According to PBEsol, BaSnS2 (P21/c) has an a of 6.048 Å, a unit-cell edge length b of 12.047 Å, a c-axis lattice parameter of 6.203 Å and a β of 96.86 °. In experiments on it, a = 6.092, b = 12.162, c = 6.246 Å (monoclinic, P21/c setting, powder XRD, on the paper's own axes).
At the PBE level, beta-ThSi2 shows an a of 4.132 Å and a c-axis lattice parameter of 4.159 Å. In the lab, it shows a = 4.136, c = 4.126 Å (hexagonal).
According to AM05, LuAg2 (I4/mmm) has an a of 3.602 Å and a c-axis lattice parameter of 9.055 Å. Experiment gives it a = 3.628, c = 9.113 Å (MoSi2 type).
According to MS2, CsTa3O6(SeO3)2 (P-3m1, #164) has an a of 5.539 Å and a c-axis lattice parameter of 10.774 Å. In the lab, it shows a = 5.515, c = 10.571 Å (293 K, diffraction).